DFT results

According to HSE06+D3, C15 CaAl2 (Fd-3m) has an energy of formation of -0.36 eV per atom. As measured, it has a formation enthalpy of -100 kJ/mol.
According to HSEsol, GdNi (Cmcm) has an energy of formation of -0.35 eV per atom. Experiment gives it a formation enthalpy of -0.314 eV/atom (powder, direct synthesis calorimetry).
At the r2SCAN0 level, gallium arsenide shows an energy of formation of -0.52 eV per atom. When GaAs (F-43m) is measured, the formation enthalpy is -17 kcal/mol (298 K).
According to revPBE+D3, jeppeite (K2Ti6O13) (C2/m) has an energy of formation of -2.85 eV per atom.
At the r2SCANh level, dicalcium nitride (No. 166) shows an energy of formation of -0.87 eV per atom.
According to r2SCAN, antifluorite K2O (Fm-3m) has an energy of formation of -1.17 eV per atom. Experiment gives K2O (Fm-3m) a formation enthalpy of -86.4 kcal/mol (anti-fluorite, 298 K).
According to HSE06+D3, chiolite Al3Na5F14 has an energy of formation of -3.43 eV per atom. Experiment gives it a formation enthalpy of -7580 kJ/mol (298 K, thermochemical tables).
According to r2SCAN+D3, CdCl2-type cobalt(II) chloride (remark: D3 may have made this false) has an energy of formation of -1.06 eV per atom. Experimentally, it has a formation enthalpy of -326 kJ/mol (298 K).
At the r2SCAN+D3 level, palladium silicide (No. 189) shows an energy of formation of -0.71 eV per atom. Experimentally, Pd2Si (P-62m) has a formation enthalpy of -240 kJ/mol (298 K).
According to LDA, CsCl-type AuTm (No. 221) has an energy of formation of -0.93 eV per atom.
At the PBEsol level, wurtzite-stannite CdCu2SiS4 shows an energy of formation of -0.55 eV per atom.
At the r2SCAN+rVV10 level, Os4EuSb12 (No. 204) shows an energy of formation of -0.21 eV per atom.
At the BEEF-vdW level, cubic Laves phase Ir2Gd shows an energy of formation of -0.78 eV per atom. Experimentally, it has a formation enthalpy of -0.71 eV/atom (powder, direct synthesis calorimetry).
At the PBE+D3 level, CdI2-type titanium dichloride shows an energy of formation of -1.54 eV per atom. In experiments on it, the formation enthalpy is -515 kJ/mol (CdI2 type).
According to RPBE, α-Sn2Hg3K2S8 has an energy of formation of -0.47 eV per atom.
According to optB88-vdW, Na2Be4B4O11 (No. 1) has an energy of formation of -2.74 eV per atom.
According to B3LYP, Ba(IO3)2·H2O (No. 15) has an energy of formation of -1.01 eV per atom. When it is measured, the formation enthalpy is -1296 kJ/mol for Ba(IO3)2(H2O) (monoclinic).
According to RPBE, D023 hafnium trialuminide has an energy of formation of -0.39 eV per atom. Experiment gives HfAl3 (I4/mmm) a formation enthalpy of -148 kJ/mol (powder, 300 K, high-temperature direct drop calorimetry).
At the r2SCAN level, iridium disulfide (No. 62) shows an energy of formation of -0.52 eV per atom. Experimentally, it has a formation enthalpy of -33 kcal/mol, or -0.477 eV/atom (298 K).
According to PBEsol, smithsonite (ZnCO3) (R-3c) has an energy of formation of -1.49 eV per atom. In experiments on it, the formation enthalpy is -812.78 kJ/mol (298.15 K).
According to PBEsol, Zn3As2 (P42/nmc) has an energy of formation of -0.09 eV per atom. When it is measured, the formation enthalpy is -136 kJ/mol.
According to r2SCAN+rVV10, lithium metagermanate (No. 36) has an energy of formation of -2.16 eV per atom.
At the PBE0 level, olivine lithium nickel phosphate shows an energy of formation of -2.23 eV per atom.
At the r2SCAN+D3 level, phosphorus pentaselenide (No. 14) shows an energy of formation of -0.03 eV per atom.